Calculated properties

Task: estimate the DFT (r2SCAN) result for a Ti(Hg) center in stannite Cu2HgSiTe4 (1 of 4 replaced).
Answer: lattice constant a 6.153 Å, lattice constant c 11.81 Å, mean distance from the doped site to its 4 nearest neighbours 2.788 Å and change in volume per atom -0.243 %

Task: estimate the DFT (r2SCAN) result for a Cu(Pt) center (12-fold site) in CaPt7Bi2P2 (calcium platinum bismuth phosphide) (I4/mmm, #139) (1 of 14 replaced).
Answer: lattice constant a 3.988 Å, lattice constant c 29.24 Å, mean distance from the doped site to its 12 nearest neighbours 2.891 Å and change in volume per atom -0.355 %

Q: What does DFT (r2SCAN) give for Ti4C3N (Pm-3m, #221)?
A: The lattice constant a is 4.307 Å.

Task: estimate the DFT (r2SCAN) result for Zn substituting for Au in Pt3Au (Cmmm) (1 in 8).
Answer: lattice constant a 5.602 Å, lattice constant b 8.016 Å, lattice constant c 2.796 Å, mean distance from the doped site to its 12 nearest neighbours 2.769 Å and change in volume per atom -0.782 %

Task: estimate the r²SCAN+D3(BJ) result for a Bi(Sn) center (site 1 of 2) in Sn2GeSSe5 (P3m1, #156) (1 of 8 replaced).
Answer: lattice constant a 3.742 Å, lattice constant c 18.48 Å, mean distance from the doped site to its 6 nearest neighbours 2.796 Å and change in volume per atom 0.715 %

Task: estimate the DFT (r2SCAN) result for Ca2MnSnSe4 (calcium manganese tin selenide) (P2/m, #10).
Answer: lattice constant a 7.155 Å, lattice constant b 4.141 Å and lattice constant c 7.215 Å

Q: What does r²SCAN+D3(BJ) give for Hf2ZrTiSe8 (C2/m)?
A: The lattice constant a is 12.31 Å, the lattice constant b is 7.432 Å and the lattice constant c is 8.888 Å.

Q: What does DFT (r2SCAN) give for Pd5InSe (P4/mmm)?
A: The lattice constant a is 4.045 Å and the lattice constant c is 7.075 Å.
Experimentally, Pd5InSe (P4/mmm) has a = 4.029, c = 6.986 Å (powder diffraction).

Q: What does DFT-PBEsol give for Mo substituting for V in VIr3 (Pm-3m) (1 in 8)?
A: The lattice constant a is 3.801 Å, the mean distance from the doped site to its 12 nearest neighbours is 2.698 Å and the change in volume per atom is 0.570 %.

Q: What does DFT (r2SCAN) give for K2Ni3Se4 (potassium nickel selenide) (Fddd, #70)?
A: The lattice constant a is 6.006 Å, the lattice constant b is 10.46 Å, the lattice constant c is 26.76 Å, the density is 4.508 g/cm³, the mean distance to the nearest neighbour is 2.576 Å and the shortest distance between two atoms is 2.316 Å.
When it is measured, a = 5.995, b = 10.468, c = 26.496 Å (cell quoted from ICSD, on the paper's own axes).

Q: What does DFT (r2SCAN) give for a Ga(Ge) center in La5Rh2Ge (lanthanum rhodium germanide) (Fmmm, #69) (1 of 4 replaced)?
A: The lattice constant a is 11.34 Å, the lattice constant b is 11.36 Å, the lattice constant c is 13.64 Å, the mean distance from the doped site to its 10 nearest neighbours is 3.376 Å and the change in volume per atom is 0.329 %.

Q: What does hybrid DFT (HSE06) give for Cu2CdSiS3Se (Cm, #8)?
A: The lattice constant a is 7.852 Å, the lattice constant b is 7.819 Å, the lattice constant c is 6.534 Å, the density is 4.547 g/cm³, the mean distance to the nearest neighbour is 2.257 Å and the β of the conventional cell is 126.3 °.

Q: What does r²SCAN+D3(BJ) give for TaSn3S7Se (P3m1, #156)?
A: The lattice constant a is 3.608 Å and the lattice constant c is 23.90 Å.

Q: What does DFT (r2SCAN) give for Cr substituting for Sn in NiAs-type PtSn (P63/mmc) (1 in 16)?
A: The lattice constant a is 4.123 Å, the lattice constant c is 5.478 Å, the mean distance from the doped site to its 6 nearest neighbours is 2.751 Å and the change in volume per atom is -0.574 %.

Q: What does DFT (r2SCAN) give for rhombohedral tetraaluminium tricarbide?
A: The lattice constant a is 3.334 Å and the lattice constant c is 24.92 Å.
Measurements on Al4C3 (R-3m) find a = 3.33, c = 24.98 Å (D7_1 type).

Task: estimate the DFT-PBEsol result for Ca6RuO8 (calcium ruthenium oxide) (I4/mmm, #139).
Answer: lattice constant a 6.625 Å and lattice constant c 9.369 Å